ilmenite-type MgSnO3 [R-3] / hybrid DFT (HSE06) / calculated band gap: 4.40 eV [measured: MgSnO3 (phase not stated): optical gap = 3.38 eV (film, direct allowed, spray-deposited from 1:1 Mg:Sn solution, annealed at 500 C, Tauc plot)]
trigonal Ga2AlBAs4(11-20) surface [P3m1], 7.7 Å slab / DFT (PBEsol) / electron affinity (EA): 4.05 eV
hexagonal Sr4PtAu3As4 [P63/mmc], neutral Sr self-interstitial, 24-atom simulation cell, with respect to the elemental phases / DFT (PBE) (remark: doubtful) / formation enthalpy: 2.72 eV
delta-CsPbI3(0 1 0) surface [Pnma], 9.5 Å slab / DFT (PBEsol) / calculated direct band gap: 2.696 eV
B2 AlNi, Zn atom occupying an Al lattice site, 1 out of 16 / PET-OMat-S (machine-learned potential) / substitution energy E_sub: 0.79 eV
cubic NiAg3(1 1 1) surface [Pm-3m], 6.8 Å slab / DFT (PBE) (remark: doubtful: it includes the strain energy of another functional's geometry) / surface formation energy: 0.89 J/m2
Pb2SO, free-standing 2D crystal / HSE06@PBE / valence band maximum below the vacuum level: 4.94 eV
tetragonal TaTe4 [P4/mcc] / DFT (r2SCAN) / V/N: 30.3 A^3/atom [measured: TaTe4 (P4cc): volume = 28.89 Å³/atom (diffraction)]
monoclinic HfTi5N6(1 0 0) surface [C2/m], 9.0 Å slab / DFT (LDA) / calculated band gap: 0.00 eV
trigonal ordered In0.5Al0.5P0.5Sb0.5 [P3m1], Si atom occupying a P lattice site, 1 out of 9 / DFT (PBE) (remark: doubtful: the average over energy may be far from the value at the Fermi level itself, and can even change the other way) / N(E) within ~0.4 eV of EF: 0.114 states/eV per atom
rhombohedral ordered CuIn0.5Al0.5O2 [R-3m], neutral In vacancy, 32-atom simulation cell, with respect to the elemental phases / SevenNet-0 (machine-learned potential) / formation enthalpy: 4.84 eV
SbNbS4, free-standing 2D crystal / r2SCAN+D3(BJ)-ATM / work function φ: 5.66 eV
rhombohedral ordered ZnS0.5Te0.5(11-20) surface [R3m], 8.2 Å slab / Stillinger-Weber (force field) / surface formation energy: 0.80 J/m2
trigonal RbFeMo2O8(10-10) surface [P-3m1], 4.9 Å slab / PBEsol+U / highest spin moment of any atom: 3.089 Bohr magnetons
orthorhombic BiSbSn2O7 [Imma] / revPBE+D3(BJ) (remark: doubtful: it includes the strain energy of another functional's geometry) / ΔEf: -1.44 eV/atom
tetragonal Ti2CTe2 [I4/mmm] / rVV10 / ΔEf: -0.44 eV/atom
hexagonal Ag6GaSn [P-6m2] / DFT (PBEsol) / V/N: 17.3 A^3/atom
GeBiSbTe4 [Pm] / rev-vdW-DF2 / calculated band gap: 0.26 eV [measured: GeBiSbTe4 (trigonal, R-3m): band gap = 0.2 eV]
hexagonal ordered W0.5Mo0.5S2 [P-6m2], vanadium atom occupying a W lattice site, 1 out of 4 / r2SCAN+D3(BJ) / substitution energy E_sub: -0.22 eV
tetragonal ordered CoGa0.5Al0.5(1 1 0) surface [P4/mmm], 6.0 Å slab / DFT (LDA) / N(E) within ~0.2 eV of EF: 0.880 states/eV per atom
hexagonal Cs2TiPCl(11-20) surface [P-6m2], 8.5 Å slab / DFT (r2SCAN) / magnetization M: 0.40 μB per atom
InTe [I4/mcm], (101) surface, 10.8 Å film / WC / work function φ: 4.12 eV
monoclinic GeSiN2O(0 0 1) surface [P21], 9.6 Å slab / DFT (LDA) / electron affinity (EA): 4.09 eV
monoclinic Co2AgCu [Cm] / DFT (PBEsol) / N(E) within ~0.2 eV of EF: 0.899 states/eV per atom / average vF: 2.935 10⁵ m/s / near-EF spin polarization: -62.93 % / highest spin moment of any atom: 1.655 Bohr magnetons
monoclinic TiVGe2Si2 [C2] / DFT (r2SCAN) (remark: doubtful: it includes the strain energy of another functional's geometry) / ΔEf: -0.32 eV/atom
cubic BaPtAs(0 0 1) surface [P213], 13.4 Å slab / DFT (PBEsol) / N(E) within ~0.2 eV of EF: 0.409 states/eV per atom
B2 TiFe(1 1 0) surface, 10.3 Å slab / DFT (PBEsol) (remark: doubtful) / N(E) within ~0.2 eV of EF: 0.810 states/eV per atom
rhombohedral Co4AgPd3 [R-3m] / DFT (PBEsol) / calculated density: 10.63 g cm⁻³ / ⟨dNN⟩: 2.623 Å / a-axis lattice constant: 5.295 Å / unit-cell edge length c: 12.79 Å / average bond length from Ag to its 12 closest atoms: 2.635 Å / average bond length from Pd to its 12 closest atoms: 2.635 Å
epsilon-InSe, free-standing 2D crystal, 2L / optB88-vdW / electron effective mass m*: 0.15 m_e
orthorhombic SnO [Pmn21], free-standing 2D crystal, number of layers: 1 / HSE06+D3(BJ)-ATM / electron affinity (EA): 2.57 eV [measured: SnO (P4/nmm): electron affinity = 3.8 eV (printed film about 4 nm thick, UPS)]
orthorhombic TaNb2CN2 [Immm], Hf atom occupying a Nb lattice site, 25% Hf-doped / vdW-DF-cx / N(E) within ~0.4 eV of EF: 0.376 states/eV per atom
monoclinic BiSbSTe2(0 1 0) surface [Pm], 10.5 Å slab / DFT (PBEsol) / valence band maximum below the vacuum level: 4.94 eV